Simulation summary

At the LDA level, NaNbO3 (Amm2, no. 38) shows a volume of 12.1 Å³/atom. In the lab, NaNbO3 (Pbcm) shows a volume of 11.92 Å³/atom (diffraction).
According to PBE+D3(BJ), NbWSe3Te (P3m1, no. 156) has a volume of 21.6 Å³/atom.
According to PBE, Ge2Si3C3Sn2 (R3m) (+2.4% biaxial strain in the (0001) plane) has a volume of 17.9 Å³/atom.
According to r2SCAN, Ga2AlAs3 (I-4m2, no. 119) (biaxially strained by +3% in the (001) plane) has a volume of 23.6 Å³/atom.
At the PBEsol level, ZrTaNb4N6 (C2/m, no. 12) shows a volume of 10.7 Å³/atom.
At the PBEsol level, Zr2CS MAX phase shows a volume of 15.0 Å³/atom. Experimentally, it has a volume of 15.12 Å³/atom (diffraction).
According to PBE, cubic GeSe has a volume of 22.6 Å³/atom. Measurements on GeSe (Pnma) find a volume of 22.91 Å³/atom (diffraction).
At the PET-OMat-S+D3(BJ) (machine-learned potential) level, Na2O (Fm-3m) (-2.4% uniaxial strain along [111]) shows a volume of 13.6 Å³/atom. In the lab, unstrained Na2O (Fm-3m) shows a volume of 14.25 Å³/atom (diffraction).
According to PBEsol, hexagonal La2O2S has a volume of 19.2 Å³/atom. When La2O2S (P-3m1) is measured, the volume is 19.70 Å³/atom (diffraction).
According to LDA, Ge-I has a volume of 22.6 Å³/atom. When it is measured, the volume is 22.64 Å³/atom (298 K, diffraction).
At the PET-MAD-S 1.6 (machine-learned potential) level, Cu6TaNbTe8 (P-42m, no. 111) (biaxially strained by -0.8% in the (110) plane) shows a volume of 26.2 Å³/atom.
According to r²SCAN+rVV10, NaMgBO3 (C2/c, no. 15) has a volume of 9.7 Å³/atom. Measurements on it find a volume of 10.02 Å³/atom (295 K, diffraction).
According to CHGNet 0.3.0 (machine-learned potential), NbMoGe2Si2 (F222, no. 22) (under uniaxial strain of -2.25% in the [100] direction) has a volume of 15.1 Å³/atom.
According to r2SCAN, Pt2Si (I4/mmm, no. 139) (biaxially strained by +1% in the (001) plane) has a volume of 15.6 Å³/atom. Measurements on unstrained Pt2Si (I4/mmm) find a volume of 15.49 Å³/atom (diffraction).
According to PBEsol, Cd (R-3m, no. 166) has a volume of 21.0 Å³/atom. Experiment gives Cd (P63/mmc) a volume of 21.59 Å³/atom (diffraction).
According to rVV10, HfSnS3Se (P3m1) has a volume of 24.1 Å³/atom.
According to PBE+U, Mn4AlSiO8 (P-1) has a volume of 11.9 Å³/atom.
According to GFN1-xTB (tight binding), alpha-Sn (Fd-3m, no. 227) has a volume of 34.4 Å³/atom. In experiments on it, the volume is 34.19 Å³/atom (diffraction).
According to PBEsol, NiW (Pmm2, no. 25) (biaxially strained by -1% in the (001) plane) has a volume of 13.0 Å³/atom.
At the optB88-vdW level, ZnSnSb2 (I-42d) shows a volume of 32.6 Å³/atom.
At the MACE-MPA-0 (machine-learned potential) level, Lu2YSc3O9 (P3m1, no. 156) shows a volume of 12.2 Å³/atom.
At the PBE+U level, Cs2Ni2Ge2O7 (P-31m, no. 162) shows a volume of 13.9 Å³/atom.
At the rigid-ion Morse (force field) level, BaSnO3 (Imma) (started as Imma) shows a volume of 14.0 Å³/atom. Experimentally, BaSnO3 (Pm-3m) has a volume of 13.87 Å³/atom (diffraction).
At the PET-OMat-S (machine-learned potential) level, MoCrB8 (C2/m, no. 12) (under uniaxial strain of +1.6% in the [010] direction) shows a volume of 8.1 Å³/atom.
At the MACE-MPA-0 (machine-learned potential) level, AuInSn (Cm, no. 8) (biaxially strained by +1% in the (001) plane) shows a volume of 25.8 Å³/atom.
At the PBE level, BeZnO2 (P3m1) (-1.5% biaxial strain in the (0001) plane) shows a volume of 9.4 Å³/atom.
According to SevenNet-0 (machine-learned potential), ThOs2Si2 (I4/mmm, no. 139) has a volume of 17.6 Å³/atom.
At the MACE-MPA-0 (machine-learned potential) level, Sr4MoFe3O12 (P4/mmm, no. 123) shows a volume of 12.6 Å³/atom.
At the r2SCAN level, rock-salt HfN (Fm-3m) shows a volume of 11.5 Å³/atom. In the lab, HfN (Fm-3m) shows a volume of 11.53 Å³/atom (diffraction).
According to LDA, SnSi2O6 (C222, no. 21) (under uniaxial strain of -1% in the [010] direction) has a volume of 15.7 Å³/atom.
According to PET-OMat-S (machine-learned potential), PdInSn (Amm2) has a volume of 22.0 Å³/atom.
At the rigid-ion Morse (force field) level, MgZn2O3 (C222, no. 21) shows a volume of 11.8 Å³/atom.